crystal	symmetry	measured	functional	result
TlBeF3	Pm-3m	-	PBE	enthalpy of formation -2.20 eV atom⁻¹
TlSbP<sub>2</sub>Se<sub>6</sub>	R3	TlSbP2Se6 (P21): band gap 1.68 eV (powder, diffuse reflectance)	HSE06	theoretical band-gap energy 1.27 eV